Computed values

According to r2SCAN+U, NiZrCl6 [Pnn2] has a mean atomic volume of 23.6 Å^3/atom.
According to GGA-PBE, chalcopyrite AgAlSe2 [I-42d] has a mean atomic volume of 25.3 Å^3/atom. In the lab, it shows a volume of 23.83 Å³/atom (diffraction).
At the HSE06 level, MgHf2O5 [#12] shows a mean atomic volume of 12.4 Å^3/atom.
According to r²SCAN, CsRbTe [#62] has a mean atomic volume of 50.6 Å^3/atom.